DFT results

crystal, space group, case, functional, remark, calculated band gap [eV], measured
CsLiSnBr6, "P312, #149", -, PBEsol+D3(BJ), -, 2.0, -
TaAg2Cu3, "P4mm, #99", at 4 gigapascals, DFT-HSE06, -, 0.0, -
WMoRh2, "Pmm2, #25", -, HSEsol, -, 0.0, -
Hg2Zn3S2Te3, "R3m, #160", -, r2SCANh, -, 0.2, -
FePd2Al3, P-3m1, -, DFT-HSE06, not the ground state, 0.0, -
ZrTaW2Ge2, "P4mm, #99", lattice parameters set to ZrTaV2Ge2 values, LAK, -, 0.0, -
chalcopyrite magnesium silicon arsenide, -, -2% (110) biaxial strain, DFT-PBEsol, -, 0.9, unstrained MgSiAs2 (I-42d): band gap = 1.83 eV
TaNbPd, "P4/nmm, #129", -, DFT-HSE06, -, 0.0, -
Ti2ZnN MAX phase, -, -, HSE12s, -, 0.0, -
FeNiP, P4/nmm, -, DFT-PBEsol, -, 0.0, -
ZrHfNiSi3, "Amm2, #38", -, MS-B86bl, -, 0.0, -
WMo2Se2Te4, P3m1, +1% biaxial strain in the (0001) plane, HISS, -, 0.7, -
MgAl2Se4, I-4, -, evGW0@r2SCAN, -, 4.4, -
Zn3PCl2I, Pm, -, DFT-HSE06, -, 2.8, -
NiBi2, C2/m, -, DFT-r2SCAN, -, 0.0, -
SrCuAgGeS3Se, "P1, #1", -, HISS, doubtful: this method may have relaxed the cell to another structure than the given one, 2.4, -
NaAuBaTeSe, "P2, #3", -, M05-2X, -, 5.0, -
W3Ti, Pmm2, -, DFT-HSE06, -, 0.0, -
LaCo2Al2B, P4/mmm, -, DFT-HSE06, -, 0.0, -
NaLi2AgI4, "I-42m, #121", -, PBEsol+D3(BJ), -, 3.0, -
HfMoGe, "Pnma, #62", +4.5% (100) biaxial strain, DFT-HSE06, -, 0.0, -
YNi2Zn4, I4/mmm, -, WC, -, 0.0, -
stannite Cu2ZnSiTe4, "I-42m, #121", at 6 gigapascals, GW (G0W0@HSE06), -, 1.3, "Cu2ZnSiTe4 (stannite, I-42m) at ambient pressure: band gap = 1.47 eV (300 K, direct)"
Zr2AgAuZn2, "P-6m2, #187", -, DFT-HSE06, -, 0.0, -
Ba2CuAgCd2S5, "Cm, #8", "ε_biax = +2.25% in the (001) plane, all other strains zero", evGW0@PBEsol, -, 1.6, -
SrBiAsO6, "P312, #149", -, DFT-HSE06, -, 3.2, -
RbSrH2F, "P4/mmm, #123", -, CAM-B3LYP, -, 6.8, -
yttrium orthoaluminate, "Pmc2_1, #26", -, GW (G0W0@HSE06), -, 6.9, -
YRhIn2, "Cmcm, #63", +1.6% (100) biaxial strain, v2-sregTM, -, 0.0, -
La2Se3S, "Imm2, #44", -, DFT-HSE06, -, 2.0, -
Sc3Mn2Pd, "P4/mmm, #123", -, DFT-HSE06, -, 0.0, -
PbHgS2, P3m1, on the lattice of CdHgS2, DFT-HSE06, -, 0.6, -